First-principles data

Cu$_8$Ag (I4/mmm, No. 139) by PET-OMat-S (machine-learned potential) -> shear modulus (Hill average) 41.57 GPa, Young's modulus (Hill average) 112.9 GPa, elastic constant C11 200.2 GPa, elastic constant C12 79.18 GPa, elastic constant C13 119.5 GPa, elastic constant C33 160.5 GPa
RbKAuAs (Amm2, No. 38) by DFT-PBEsol (remark: without LO-TO splitting) -> highest zone-center phonon 212 cm⁻¹
Ti3Mo2Ge3C8 (P3m1) by DFT-r2SCAN -> density 5.324 g/cm³, mean distance to the nearest neighbour 2.002 Å, lattice constant a 3.245 Å, lattice constant c 22.22 Å, mean distance from the Ge site to its 4 nearest neighbours 1.996 Å
ScInGa2N4 (R-3m), +2.4% biaxial strain in the (0001) plane by DFT-r2SCAN -> volume 11.1 Å³ per atom
Ga$_{2}$AlInP$_{4}$ (No. 25) by DFT-r2SCAN -> static dielectric constant 11.3
AgCdSbO$_4$ (I$\bar{4}$, No. 82) by DFT-r2SCAN -> electron effective mass 0.27 electron masses
Hf$_2$TaWC$_4$ (Cmmm, No. 65) by DFT-PBEsol -> density of states within about 0.2 eV of the Fermi level 0.296 states/eV per atom, shear modulus (Hill average) 217.3 GPa, Young's modulus (Hill average) 527.5 GPa, Poisson's ratio (Hill average) 0.214, longitudinal speed of sound in a polycrystal 6.488 km/s, transverse speed of sound in a polycrystal 3.915 km/s
Ca4Al6O13 (I-43m) by rigid-ion Morse (force field) (remark: without LO-TO splitting) -> highest zone-center phonon 841 cm⁻¹
NbVMo$_2$ (Fm$\bar{3}$m, No. 225) by r2SCAN+rVV10 -> volume 15.5 Å³ per atom
orthorhombic NiSi (Pnma, No. 62), (100) plane strained biaxially by +2% by DFT-HSE06 (remark: without LO-TO splitting) -> highest zone-center phonon 407 cm⁻¹; vs experiment: NiSi (Pnma): highest zone-centre phonon = 398 cm⁻¹ (film, Raman scattering at room temperature)
HfZrSnS6 (P312) by DFT-r2SCAN -> calculated band gap 0.73 eV
SnGe$_2$ (P$\bar{3}$m1, No. 164), +1% biaxial strain in (0001), no Poisson relaxation by DFT (LDA) -> density of states within about 0.2 eV of the Fermi level 0.045 states/eV per atom, energy relative to the unstrained cell 2.409 meV/atom, mean in-plane stress, positive in tension 1.446 GPa
ordered Zr$_{0.75}$Ti$_{0.25}$Se$_2$ (Cm, No. 8) by DFT-HSE06 -> hole mass (harmonic mean over directions) 0.323 m_e
Y$_3$S$_2$ (R$\bar{3}$m, No. 166) by DFT-PBEsol -> lowest optical phonon at the zone centre (negative if imaginary) 95.50 cm⁻¹
ordered PbSi$_{0.5}$Ge$_{1.5}$ (Cm, No. 8) by AM05 -> density of states within about 0.2 eV of the Fermi level 0.116 states/eV per atom
L10 VPt, ε_[001] = -2%, uniaxial by optB88-vdW -> lowest optical phonon at the zone centre (negative if imaginary) 168.7 cm⁻¹
CdHg3S4 (I-42m) by DFT-PBEsol -> volume 25.3 Å³ per atom
Ba$_2$HfZrN$_4$ (I$\bar{4}$, No. 82) by DFT (LDA) -> calculated band gap 2.08 eV
WC-type NbN (P-6m2), at 2.5 GPa by PET-OMAD-S (machine-learned potential) -> volume 10.6 Å³ per atom; vs experiment: NbN (P-6m2) at ambient pressure: volume = 10.44 Å³/atom (diffraction)
alpha-NaBH$_4$ (F$\bar{4}$3m, No. 216) by DFT-r2SCAN -> calculated smallest direct gap 7.428 eV
CN6O (Pnma) by DFT (LDA) -> calculated band gap 3.56 eV
S1 Se1 Sn2 Te2 (P3m1), +2% isotropic strain within the (0001) plane by r2SCAN-L -> density of states within about 0.2 eV of the Fermi level 0.211 states/eV per atom
ordered CrSe$_{1.25}$S$_{0.75}$ (Cm, No. 8) by rVV10 -> mean distance from S to its 3 nearest neighbours 2.316 Å, mean distance from Se to its 3 nearest neighbours 2.455 Å
Be$_2$SnGeAs$_4$ (I$\bar{4}$, No. 82), (001) plane strained biaxially by +1% by DFT-HSE06 -> strain normal to the (001) plane -0.739 %